Q: What does DFT-r2SCAN give for gallium (Ga) (Immm) (no spin)?
A: The theoretical density is 5.71 g/cm^3, the cohesive energy is 2.80 eV atom⁻¹ and the DOS(E_F) is 0.284 per eV per atom.
Experiment gives Ga (Cmce) a density of 5.93 g/cm³ (293 K) and a cohesive energy of 2.82 eV per atom (heat of atomization).

Q: What does DFT-r2SCAN give for the (111) face of L21 Ni₂FeSn?
A: The WF is 4.73 eV.

Q: What does r2SCAN+U give for Sr10Ni5O19 (Immm) (remark: the magnetic order is undecided)?
A: The maximum local magnetic moment is 0.92 Bohr magnetons, the saturation magnetic polarisation J_s is 0.05 T, the absolute spin polarisation at the Fermi level is 98 % and the energy advantage of parallel spin alignment over the best alternative arrangement is 2 meV per magnetic atom.

Q: What does DFT-r2SCAN give for Be₂ZnP₂ (P4̄m2)?
A: The bulk modulus B_0 is 90 GPa.

Task: estimate the DFT-r2SCAN result for the (101) face of Zr₃S (Cm).
Answer: surface energy σ 1.13 J/m^2

Task: estimate the r2SCAN+rVV10 result for MgZn₂Be₂Te₅ (C2).
Answer: formation enthalpy -0.58 eV atom⁻¹

Task: estimate the HSE06 fit to orders, Monte Carlo result for SrTmCuFeO₅ (P4mm) (couplings: orders-hse06, transition: Néel, kelvin: 300) (remark: classical, and 765 K with the quantum factor).
Answer: Néel point from a fit to magnetic orders with the HSE06 hybrid functional 344 K

Q: What does DFT-r2SCAN give for AlSi₃ (P1̄)?
A: The volume is 19.8 Å^3/atom.

Q: What does derived from G0W0@HSE06 give for Cs₂PbCdO₄ (I4̄)?
A: The ΔE_g (G₀W₀ − HSE06) is 0.86 eV.

Task: estimate the DFT-r2SCAN result for ScIr₂ (P6₃/mmc).
Answer: formation enthalpy -0.82 eV atom⁻¹
Measurements on ScIr2 (Fd-3m) find a formation enthalpy of -198.9 kJ/mol (powder, direct synthesis calorimetry).

Q: What does r2SCAN+rVV10 give for Hg5GaP2O (Pca21)?
A: The formation enthalpy is -0.36 eV atom⁻¹.

Q: What does DFT-r2SCAN give for the (0001) face of Sc₂VFe₃ (P6₃/mmc)?
A: The WF is 2.85 eV.